Lattice constant c, by material and method

UCaO4 (R-3m)
- calculated, DFT (r2SCAN): 17.62 Å
- calculated, DFT (PBEsol): 17.56 Å
- experiment: 17.564 Å
- experiment: 17.5 Å

O3-NaCoO2 (R-3m)
- calculated, DFT (r2SCAN): 15.45 Å
- calculated, DFT (PBEsol): 15.38 Å
- calculated, DFT (PBE): 15.6 Å
- experiment: 15.609 Å (O3 three-layer trigonal, single crystal, hexagonal setting, single-crystal diffraction)
- experiment: 15.599 Å (rhombohedral layered, 300 K, hexagonal setting, powder XRD)

LiNi2P2 (I4/mmm)
- calculated, DFT (PBEsol): 9.092 Å
- calculated, DFT (r2SCAN): 9.125 Å
- experiment: 9.202 Å (diffraction)

Nd3MnGaS7 (P63)
- calculated, DFT (PBE): 6.157 Å
- experiment: 6.07 Å

V2GaN MAX phase
- calculated, DFT (r2SCAN): 12.73 Å
- calculated, DFT (PBE): 12.75 Å
- experiment: 12.93 Å (Cr2AlC type)

Ni31Si12 (P321)
- calculated, hybrid DFT (HSE06): 12.21 Å
- calculated, rVV10: 12.35 Å
- calculated, DFT (LDA): 12 Å
- calculated, DFT (r2SCAN): 12.16 Å
- calculated, OFR2: 12.14 Å
- calculated, DFT (PBEsol): 12.12 Å
- calculated, LAK: 12.34 Å
- calculated, MS2: 12.11 Å
- experiment: 12.288 Å (diffraction)

CB4Cl6O (R3m)
- calculated, r2SCAN+D3(BJ): 7.462 Å
- calculated, r2SCAN+rVV10: 7.395 Å
- calculated, HSE06+D3: 7.609 Å
- experiment: 7.586 Å (292 K, diffraction)

La3Ni2O6 (I4/mmm)
- calculated, DFT (r2SCAN): 19.5 Å
- calculated, DFT (PBEsol): 19.36 Å
- experiment: 19.315 Å (298 K, diffraction)

KBa4Bi3O (I4/mcm)
- calculated, DFT (PBE): 16.93 Å
- calculated, DFT (r2SCAN): 16.86 Å
- experiment: 16.664 Å (293 K, diffraction)

Li4RhH4 (I4/m)
- calculated, DFT (PBEsol): 4.025 Å
- experiment: 4.09 Å (single crystal, single-crystal X-ray precession photographs)
- experiment: 4.113 Å (tetragonal, single crystal, single-crystal X-ray diffraction)

Li16Nb2N8O (R-3)
- calculated, DFT (PBE): 25.44 Å
- experiment: 25.484 Å (single crystal, single-crystal diffraction)

RhGa3 (P42/mnm)
- calculated, DFT (LDA): 6.49 Å
- calculated, RPBE: 6.745 Å
- calculated, DFT (PBE): 6.675 Å
- calculated, DFT (r2SCAN): 6.583 Å
- calculated, r2SCAN0: 6.498 Å
- calculated, optB88-vdW: 6.708 Å
- calculated, r2SCAN-L: 6.733 Å
- calculated, PBE0: 6.558 Å
- experiment: 6.527 Å (powder XRD)

PrAsO4 (I41/a)
- calculated, DFT (PBEsol): 11.46 Å
- experiment: 11.682 Å (X-ray diffraction)

beta-Na2S2
- calculated, vdW-DF2: 10.45 Å
- calculated, DFT (PBE): 10.28 Å
- calculated, DFT (LDA): 9.859 Å
- calculated, PBE0: 10.27 Å
- calculated, DFT (r2SCAN): 10.18 Å
- calculated, r2SCAN+D3: 10.08 Å
- calculated, hybrid DFT (HSE06): 10.27 Å
- calculated, rVV10: 10.16 Å
- experiment: 10.228 Å (β, Li2O2 type, X-ray diffraction)

NiAs-type SnCu
- calculated, DFT (r2SCAN): 5.008 Å
- calculated, DFT (PBEsol): 4.984 Å
- calculated, DFT (PBE): 5.07 Å
- calculated, DFT (LDA): 4.936 Å
- experiment: 5.096 Å (NiAs type, 298 K)
- experiment: 5.08 Å (NiAs type)

Nb2AlC MAX phase (P63/mmc)
- calculated, PBE0: 13.8 Å
- calculated, DFT (LDA): 13.74 Å
- calculated, r2SCANh: 13.91 Å
- calculated, revPBE+D3: 13.75 Å
- calculated, BEEF-vdW: 13.95 Å
- calculated, DFT (r2SCAN): 13.95 Å
- calculated, DFT (PBE): 13.93 Å
- calculated, DFT (PBEsol): 13.84 Å
- experiment: 13.88 Å (211 MAX, powder)
- experiment: 13.8 Å (MAX phase)
- experiment: 13.888 Å (polycrystal, aluminium-poor samples)
- experiment: 13.83 Å